Calculated properties

| crystal | space group | case | method | remark | result | measured |
|---|---|---|---|---|---|---|
| LaPt | Cmcm | - | DFT (r2SCAN) | - | density 10.96 g/cm³; ΔE vs. competing phases -78 meV per atom; cohesive energy per atom 6.08 eV/atom; total DOS at the Fermi energy 0.74 per eV per atom | - |
| AlSb (aluminium antimonide) | F-43m | - | DFT (r2SCAN) | - | density 4.19 g/cm³; ΔE vs. competing phases -270 meV per atom; cohesive energy per atom 3.34 eV/atom | density = 4.26 g/cm³ (300 K), cohesive energy = 3.52 eV per atom |
| T′-La-438 | - | - | r²SCAN+U | - | bulk modulus 142 GPa | bulk modulus = 134 GPa (synchrotron powder XRD in a diamond anvil cell) |
| Ca3WN3 | Cmcm | - | DFT (r2SCAN) | - | bulk modulus 87 GPa | - |
| Th3As4 | I-43d | - | DFT (r2SCAN) | - | average volume per atom 25 Å³/atom | - |
| NiGa2 | Fm-3m | (210) surface, no spin | DFT (PBEsol) | - | work function φ 4.3 eV | - |
| SrIr2As2 | I4/mmm | - | DFT (r2SCAN) | - | enthalpy of formation -0.7 eV/atom | - |
| Ti4Ir3 | I4/mmm | - | DFT (r2SCAN) | the magnetic order is undecided | total magnetic moment per atom 0.1 μB per atom | - |
| FePd15O16 | Fmmm | - | r²SCAN+U | the magnetic order is undecided | maximum on-site magnetic moment 3.42 μB; saturation magnetic polarisation J_s 0.11 T; absolute DOS spin polarization at E_F 10 %; energy gain of the FM state over the most stable alternative spin configuration 0.0 meV per magnetic atom | - |
| Mn2GaAlSi2 | P4mm | - | DFT (r2SCAN) | - | total magnetic moment per atom 0.0 μB per atom | - |
| YRu2Si2 | I4/mmm | - | r²SCAN+rVV10 | - | enthalpy of formation -1.0 eV/atom | - |
| SiC (carborundum) | Pbca | - | hybrid DFT (HSE06) | - | calculated minimum direct energy gap 3.28 eV; density 3.20 g/cm³; ΔE vs. competing phases 41 meV per atom | SiC (3C, F-43m): smallest direct gap = 5.8 eV (X5v-X1c critical point transition, assigned with band calculation, reflectivity); SiC (moissanite (hexagonal), P63mc): density = 3.2 g/cm³ |